Hg$_{2}$CdSe$_{2}$Te (Imm2), in the MgHg$_{2}$Se$_{2}$Te lattice; r2SCAN; lowest optical phonon frequency at Γ (imaginary shown as negative): 17.41 cm-1
Pt$_{2}$YCa (P4/mmm), -1.5% uniaxial deformation along [001]; PET-OMat-S (machine-learned potential) (remark: without LO-TO splitting); highest Γ-point phonon frequency: 229 cm-1
ordered Rb$_{0.8}$K$_{0.2}$H (R$\bar{3}$m); LDA (remark: doubtful: it includes the strain energy of another functional's geometry); E$_{f}$: -0.28 eV atom⁻¹
GeCO$_{2}$Cl (C2/m); r2SCAN; mean distance between the germanium site and the 4 closest atoms: 2.314 Å
BeCaBaSb$_{2}$ (Cmc2$_{1}$), +1.6% (100) biaxial strain; PBEsol; lowest optical phonon frequency at Γ (imaginary shown as negative): 53.42 cm-1
ordered Sc$_{0.4}$Al$_{0.6}$N (Imm2); r2SCAN; mean atomic volume: 11.9 Å³ per atom
BaLa2Ag (P4mm); r2SCAN+SOC; mean atomic volume: 36.8 Å³ per atom
HgTa$_{3}$ (Pm$\bar{3}$n); rMS-RPBEl; calculated band-gap energy: 0.00 eV
ordered Mg$_{0.5}$Cd$_{0.25}$Zn$_{0.25}$O (P$\bar{4}$m2), external pressure of 2 GPa; r2SCAN; ΔV/V$_{0}$: -1.515 %
SnRuMn$_{2}$Sc$_{2}$ (C2/m); PBEsol; electronic DOS in a window of about ±0.4 eV centered on the Fermi energy: 1.073 states/eV per atom; spin polarisation near the Fermi level: -61.85 %; maximum zone-centre phonon frequency ω$_{max}$ of the modelled cell: 269.2 cm-1; largest local spin magnetic moment μ$_{spin}$: 2.221 μB; ΔE$_{mix}$ vs. P$\bar{3}$m1 Sc$_{2}$Ru$_{3}$Sn and P$\bar{3}$m1 Sc$_{2}$Mn$_{3}$Sn: -12.27 meV per atom
Ni4CdSb (C2/m); HSE06 (remark: doubtful); electronic DOS in a window of about ±0.2 eV centered on the Fermi energy: 0.434 states/eV per atom
wurtzite CdS (P6$_{3}$mc); Stillinger-Weber (force field); lowest optical phonon frequency at Γ (imaginary shown as negative): 96.48 cm-1
Li$_{2}$O (P4$_{2}$/mnm); PET-OMAD-S (machine-learned potential); mean atomic volume: 9.3 Å³ per atom [observed: Li2O (Fm-3m): volume = 8.18 Å³/atom (diffraction)]
pyrite-type SiN$_{2}$, +1% uniaxial deformation along [111]; r2SCAN; unit-cell edge length a: 4.453 Å; volumetric mass density: 4.221 g cm⁻³; mean distance to the closest neighbouring atom: 1.615 Å; distance from nitrogen to the closest atom in its first coordination shell: 1.474 Å; longest N bond length in the first coordination shell: 1.478 Å; strain averaged over the two transverse directions: -0.075 % [observed: unstrained SiN2 (Pa-3): a = 4.437 Å]
α-Ti (P63/mmc), +1.8% shear strain between [0001] and [11-20]; HSE03; electronic DOS in a window of about ±0.2 eV centered on the Fermi energy: 0.670 states/eV per atom; mean Fermi velocity ⟨v$_{F}$⟩: 3.739 10⁵ m/s; strain energy per atom: 1.197 meV per atom; shear stress component: 1.186 GPa
InFe (Cmmm); r2SCAN; net magnetization: 1.20 μB per atom
ordered SrCuGe$_{0.5}$Si$_{0.5}$ (P4mm); r2SCAN; basal-plane resistivity due to electron-phonon scattering at 300 K: 20.04 μΩ-cm; c-axis electron-phonon resistivity at 300 K: 192.3 μΩ-cm; electron-phonon mass enhancement parameter λ: 0.389; electronic mean free path at T = 300 K: 6.605 nm
ZrMg2Ga (I4/mmm); PBEsol; E$_{f}$: -0.12 eV atom⁻¹
AuNi$_{2}$Pt$_{3}$ (P4/mmm), external pressure of 7.5 GPa; PBEsol; lowest optical phonon frequency at Γ (imaginary shown as negative): 65.25 cm-1
Al$_{2}$Cs$_{2}$Sb$_{2}$S (C2/m); mBJ; calculated direct gap E$_{g}$,dir: 1.534 eV
ordered Ga$_{0.4}$Al$_{0.6}$P$_{0.4}$Sb$_{0.6}$ (R3m), external pressure of 6 GPa; HSE06; mean atomic volume: 23.5 Å³ per atom
IrLiS$_{2}$ (P$\bar{3}$m1); DD-r2SCANH; calculated direct gap E$_{g}$,dir: 2.097 eV
ordered In$_{0.5}$Al$_{0.5}$BN$_{2}$ (Pmm2); PBEsol; electron band mass: 0.35 m_e
SrS$_{2}$ (Immm), in the BaS$_{2}$ lattice; r2SCAN (remark: doubtful: two programs disagree under PBEsol); lowest optical phonon frequency at Γ (imaginary shown as negative): 84.07 cm-1